Computed values

When a neutral Sn-on-Ir antisite (Sn_Ir) in IrSn in P-3m1 (36-site supercell) is calculated with PBE, the near-Fermi-level density of states (DOS, window half-width ≈ 0.4 eV) is 0.443 states/eV per atom. We ran r2SCAN on a neutral vacancy on the Sb sublattice (V_Sb) in Pd2BiSb in P-6m2 (pure-element reservoirs, 32-atom supercell) (remark: doubtful: it includes the strain energy of another functional's geometry) and found that its E_f is 1.75 eV. When Sn at the Ga position (Sn_Ga) in Ga2Te5 in I4/m (1 out of 8) is calculated with r2SCAN, the substitution energy is 1.12 eV. When a (001) slab of ordered Mg0.5Zn0.5O in I4_1/amd (10.6 Å thin film) is calculated with PBE (remark: doubtful: it includes the strain energy of another functional's geometry), the E_surf is 0.65 J/m². We ran PET-OMat-S (machine-learned potential) on a neutral vacancy on the Ga sublattice (V_Ga) (site 2 of 2) in ScGa2AlO6 in R3 (pure-element reservoirs, 40-atom supercell) and found that its E_f is 7.91 eV. We ran PBEsol on Si at the In position (Si_In) in Mo6InAs in Pm-3 (1 out of 4) and found that its substitution energy is -2.08 eV. When CuSnO2 in P4mm is calculated with PBE+D3(BJ), the heat of formation is -0.78 eV/atom. We ran PBE on a neutral vacancy on the O sublattice (V_O) (next to 3 Sn) in ordered Sn0.75Si0.25O2 in Cmmm (24-site supercell) and found that its average outward displacement of the defect's nearest neighbors is -0.096 Å and its largest displacement of a host atom is 0.155 Å. We ran WC on a (001) slab of Cu2MnSn in Cmcm (6.5 Å thin film) and found that its calculated band gap is 0.00 eV. We ran PBEsol on a (100) slab of ordered Ga0.5Al0.5Sb in P-4m2 (10.9 Å thin film) and found that its electron affinity is 4.24 eV. We ran HSE06@PBE on a neutral Sn-on-Se antisite (site 6 of 7) in SnGa4Se7 in Pc (24-atom cell) and found that its calculated width of the largest electronic gap close to EF is 0.874 eV and its calculated energy separation between the highest filled and lowest empty states is 0.874 eV. Experiment gives undoped SnGa4Se7 (Pc) a band gap of 2.55 eV. When Li2PbHfSe4 in Pmm2 is calculated with LDA, the calculated width of the largest electronic gap close to EF is 0.380 eV and the calculated energy separation between the highest filled and lowest empty states is 0.380 eV.